Computed values

1. AuSe (C2/m, No. 12): DFT-LDA energy of formation 0.0 eV per atom [lab value: formation enthalpy -7.95 kJ/mol (powder, 298.15 K, Knudsen effusion vapour pressure)]
2. GeO2 (P43212): SevenNet-l3i5 (machine-learned potential) energy of formation -1.6 eV per atom [lab value: GeO2 (hexagonal, P3121): formation enthalpy -537.6 kJ/mol]
3. Hf2ZrCN2 (P-3m1): optB88-vdW (remark: doubtful: it includes the strain energy of another functional's geometry) energy of formation -1.8 eV per atom
4. rhombohedral GeSe (R3m): PET-OMat-S (machine-learned potential) (remark: doubtful: it includes the strain energy of another functional's geometry) energy of formation -0.2 eV per atom [lab value: GeSe (Pnma): formation enthalpy -50.3 kJ/mol, or -0.26066 eV/atom (298.15 K)]
5. Cd$_2$ZnTe$_3$ (I$\bar{4}$m2, No. 119): PET-MAD-S 1.6 (machine-learned potential) energy of formation -0.6 eV per atom
6. ReSTe (F$\bar{4}$3m, No. 216): PET-OMAD-S+D3(BJ) (machine-learned potential) energy of formation -0.5 eV per atom
7. Sc$_2$Ga$_2$YN$_5$ (I$\bar{4}$m2, No. 119): DFT (PBE) (remark: doubtful: it includes the strain energy of another functional's geometry) energy of formation -1.1 eV per atom
8. TiNb$_3$C$_2$N$_2$ (P3m1, No. 156): r2SCAN meta-GGA energy of formation -0.9 eV per atom
9. Al4Sb3As (P-43m): DFT (PBEsol) energy of formation -0.2 eV per atom
10. PbCdSnTe$_3$ (P3m1, No. 156): DFT (PBEsol) energy of formation -0.3 eV per atom
11. Na$_2$TaNbO$_6$ (R3, No. 146): SevenNet-l3i5+D3(BJ) (machine-learned potential) energy of formation -2.6 eV per atom
12. CsRbLu$_2$Se$_4$ (C2/m, No. 12): DFT (PBE) energy of formation -1.7 eV per atom
13. AgLiS (Cmcm, No. 63): DFT-LDA energy of formation -0.7 eV per atom
14. 2H-TaS$_2$, freestanding sheet, 1 layer: PBE+D3(BJ) energy of formation -1.1 eV per atom
15. In2Sb2S3Te3 (Cm), sheet, 1 layer: PET-OMat-S+D3(BJ) (machine-learned potential) energy of formation -0.3 eV per atom
16. rhombohedral NaNbO$_3$ (R3c, No. 161): DFT (PBEsol) (remark: doubtful: it includes the strain energy of another functional's geometry) energy of formation -2.6 eV per atom [lab value: NaNbO3 (orthorhombic, Pbcm): formation enthalpy -1287 kJ/mol (298 K)]
17. NaAlI$_4$ (Pnma, No. 62): SCAN (remark: doubtful: it includes the strain energy of another functional's geometry) energy of formation -1.2 eV per atom
18. Ta2NbN3 (P-6): DFT (PBEsol) energy of formation -1.4 eV per atom
19. Mg$_3$Zn$_2$Cd$_3$S$_8$ (Pm, No. 6): DFT (PBE) (remark: doubtful: it includes the strain energy of another functional's geometry) energy of formation -0.9 eV per atom
20. Bi3SbSe3Te3 (Cm): r²SCAN+D3(BJ) energy of formation -0.3 eV per atom
21. Ca$_2$Y$_2$CAs$_2$ (P$\bar{6}$m2, No. 187): DFT (PBEsol) energy of formation -0.6 eV per atom
22. Sn2PbGeSe4, sheet: DFT (PBE) energy of formation -0.4 eV per atom
23. LaNiSi$_2$ (Cmcm, No. 63): DFT (PBE) energy of formation -0.8 eV per atom
24. delta′-Ti2N (I41/amd): PET-OMat-S (machine-learned potential) energy of formation -1.3 eV per atom [lab value: Ti2N (P42/mnm): formation enthalpy -397.4 kJ/mol (handbook value quoted as experimental)]
25. Fe$_2$Co$_6$PdPtNi$_6$ (I4mm, No. 107): MACE-MPA-0 (machine-learned potential) energy of formation 0.0 eV per atom
26. Zn$_2$Ni$_2$TiSiO$_8$ (Imm2, No. 44): DFT (PBEsol) energy of formation -1.8 eV per atom
27. AlInTeSe, sheet: DFT (PBEsol) energy of formation -0.4 eV per atom
28. SnSi$_2$CGe$_2$ (Imm2, No. 44): DFT-LDA energy of formation 0.4 eV per atom
29. cubic spinel ZnIn$_2$O$_4$: DFT (PBE) (remark: doubtful: it includes the strain energy of another functional's geometry) energy of formation -1.5 eV per atom
30. SnGeSb$_4$Se$_8$ (C2/m, No. 12): rVV10 energy of formation -0.3 eV per atom
31. VS$_2$ (P$\bar{3}$m1, No. 164): DFT-LDA (remark: doubtful: it includes the strain energy of another functional's geometry) energy of formation -1.1 eV per atom
32. Ba$_2$Sr$_2$HfZr$_3$O$_{12}$ (P4mm, No. 99): MACE-MPA-0+D3(BJ) (machine-learned potential) energy of formation -3.5 eV per atom